Sc6As2PSe3 in C2/m, monoclinic, ε_[100] = -1.2%, uniaxial | DFT-r2SCAN | maximum first-shell P–neighbour separation r_max: 2.718 Å | mean strain normal to the load axis: 0.277 %
InGdPtGe2 (indium gadolinium platinum germanide) in I-4m2, tetragonal | DFT-PBEsol | theoretical density: 10.29 g/cm^3 | average nearest-neighbour interatomic distance: 2.688 Å | cell length a: 4.074 Å | unit-cell edge length c: 11.91 Å | mean distance between the indium site and the 8 closest atoms: 2.780 Å
GaAl2N3 (gallium aluminum nitride) in P-3m1, trigonal, shear strain of +1.2% between the [0001] and [1-100] directions | HSE06+BSE | n_BSE(589 nm): 2.497 [experimental value: GaAl2N3 (alloy, P63mc): refractive index 2.174 (film, in the basal plane, prism coupling at 632.8 nm)]
intermetallic Ni2AgSn in P63/mmc, hexagonal | HSEsol | theoretical bandgap energy: 0.0 eV
intermetallic MgAg2Sn in P4/mmm, tetragonal | PET-OMAD-S (machine-learned potential) | shear modulus (VRH average): 23.14 GPa | isotropic Young's modulus in the Voigt–Reuss–Hill (VRH) scheme: 62.66 GPa | c11: 108.2 GPa | c12: 45.66 GPa | c13: 57.28 GPa | c33: 106.7 GPa
BSeCl in Amm2, orthorhombic | HSE06+D3 | min. optical phonon freq. at Γ (imag. as negative): 57.60 cm⁻¹
TiIrSb (titanium iridium antimonide) in F-43m, cubic, cell parameters taken from TiIrBi | DFT-HSE06 | theoretical minimum direct energy gap: 2.340 eV [experimental value: unstrained TiIrSb (F-43m): smallest direct gap 2.4 eV (powder, diffuse reflectance)]
Cu2NiSiSe4 in Fmm2, orthorhombic | OFR2 | magnetic moment: 0.0 μ_B/atom
Na2AgCl3 (sodium silver chloride) in Immm, orthorhombic, +2% equibiaxial strain in (001), other strain components zero | DFT-PBEsol | min. optical phonon freq. at Γ (imag. as negative): 46.46 cm⁻¹
Mn5Ni in P-62m | DFT-r2SCAN | D(E) averaged from about 0.2 eV below to about 0.2 eV above E_F: 1.244 states/eV per atom
K2PtP2 (potassium platinum phosphide) in Cmcm, orthorhombic | DFT (LDA) | heat of formation: -0.6 eV per atom
Li2TlAlSe4 (lithium thallium aluminum selenide) in I-4, tetragonal, -2% equibiaxial strain in (001) | DFT-r2SCAN | theoretical bandgap energy: 1.8 eV
BaZnOS in P63mc, hexagonal | DFT-r2SCAN | heat of formation: -2.0 eV per atom
CuYSe2 (copper yttrium selenide) in P3m1, trigonal | DFT-HSE06 (remark: doubtful: it includes the strain energy of another functional's geometry) | heat of formation: -1.2 eV per atom
ordered Sc3Al0.5Ga0.5Si2 in C2/m, monoclinic | DFT-r2SCAN | shortest bond length from Al to its first coordination sphere: 2.694 Å | maximum first-shell Al–neighbour separation r_max: 2.799 Å
MgHfO3 (magnesium hafnium oxide) in R-3, rhombohedral | DFT-r2SCAN | theoretical minimum direct energy gap: 5.641 eV
cubic antiperovskite Sr3GeO | SevenNet-l3i5 (machine-learned potential) | min. optical phonon freq. at Γ (imag. as negative): 50.16 cm⁻¹
A15 Fe, +2.4% equibiaxial strain in (001) | optB86b-vdW | magnetic moment: 2.4 μ_B/atom [experimental value: unstrained Fe (Im-3m): saturation moment per atom 2.22 μB (magnetization)]
K2Li2SnTe4 in Fmm2 | mTASK | effective mass of electrons: 0.62 m0
SrRuIrS6 in P312 | DFT-HSE06 | theoretical bandgap energy: 0.0 eV
intermetallic MgAu2ZnSn in P3m1, trigonal, cell parameters taken from MgAu2ZnAl | DFT-r2SCAN | D(E) averaged from about 0.2 eV below to about 0.2 eV above E_F: 0.159 states/eV per atom
Ta6NiPt in Pm-3 | MACE-MPA-0 (machine-learned potential) | isotropic aggregate V_S: 2.397 km/s | Debye temperature from elastic constants: 312.9 K
Y3CuSnS7 (yttrium copper tin sulfide) in P63, hexagonal | DFT-HSE06 | theoretical bandgap energy: 2.6 eV
Li4BaAs2 (lithium barium arsenide) in R-3m, rhombohedral | GW (G0W0@PBEsol) | theoretical bandgap energy: 1.2 eV
ordered In0.5Ga0.5S0.75Se0.25 in Cm, monoclinic, +2% equibiaxial strain in (100) | SevenNet-0+D3(BJ) (machine-learned potential) | min. optical phonon freq. at Γ (imag. as negative): 30.88 cm⁻¹
YGa2Si2 (yttrium gallium silicide) in P-3m1, trigonal | AM05 | D(E) averaged from about 0.2 eV below to about 0.2 eV above E_F: 0.285 states/eV per atom
intermetallic HfPtGa in P-6m2, hexagonal | PBEsol+SOC | D(E) averaged from about 0.2 eV below to about 0.2 eV above E_F: 0.537 states/eV per atom | mean Fermi velocity ⟨v_F⟩: 4.827 10⁵ m/s
intermetallic SrCu in Cmcm, orthorhombic | DFT (LDA) | D(E) averaged from about 0.2 eV below to about 0.2 eV above E_F: 0.554 states/eV per atom | mean Fermi velocity ⟨v_F⟩: 5.481 10⁵ m/s
Ca2BiI (calcium bismuth iodide) in R-3m, rhombohedral | vdW-DF-cx | effective mass of electrons: 0.40 m0
NaAcTe2 in P63/mmc | DFT-r2SCAN | hole conductivity effective mass (directional harmonic mean): 0.577 m0
intermetallic NbW in P4/nmm, tetragonal | DFT-PBEsol | B_0: 248 GPa
SrMgAgSn2 in I-4m2, -3% uniaxial strain along [001] | DFT-PBEsol | D(E) averaged from about 0.2 eV below to about 0.2 eV above E_F: 0.225 states/eV per atom | uniaxial stress σ (positive in tension): -2.340 GPa